r²SCAN predicts that the (201) face of Li3Cd2SiAs in P-4m2, #115 (remark: may be polar) has a γ_surf of 0.66 J m-2.

r2SCAN+rVV10 predicts that Nd3Th in Pm-3m has a density of 8.18 g cm⁻³, a formation energy ΔEcp relative to the most competing phases of 57 meV atom⁻¹ and a density of states at the Fermi level of 1.33 per eV per atom.

r2SCAN+rVV10 gives monoclinic TaTe2 in C2/m, #12 a volume per atom of 26.7 Å^3/atom. In the lab, it shows a volume of 26.32 Å³/atom (diffraction).

HSEsol predicts that NaCuSnGeTe3 in P63mc, #186 has a calculated direct gap Eg^dir of 1.34 eV, a calculated band-gap energy (incl. SOC) of 1.10 eV, a density of 5.81 g cm⁻³ and a formation energy ΔEcp relative to the most competing phases of 53 meV atom⁻¹.

a fit to the RPA's screening (on r2SCAN's bands) predicts that YHF2 in Fm-3m has a screening parameter μ of 1.42 Å⁻¹.

rev-vdW-DF2 predicts that Rh3InBi2 in P6/mmm, #191 has a density of 11.05 g cm⁻³, a formation energy ΔEcp relative to the most competing phases of 126 meV atom⁻¹ and a density of states at the Fermi level of 0.45 per eV per atom.

r2SCAN, intrinsic part, bands filled at 300 K gives Ta3Zn2InC in Fd-3m, #227 a r2SCAN SHC of -1325 ħ/e S/cm and an unconventional spin Hall conductivity (r²SCAN, spin polarisation along the spin flow) of 0 ħ/e S/cm.

DD-RSH-CAM gives Be2AlF7 in C2, #5 a calculated Eg^dir − Eg (DD-RSH-CAM) of 0.03 eV.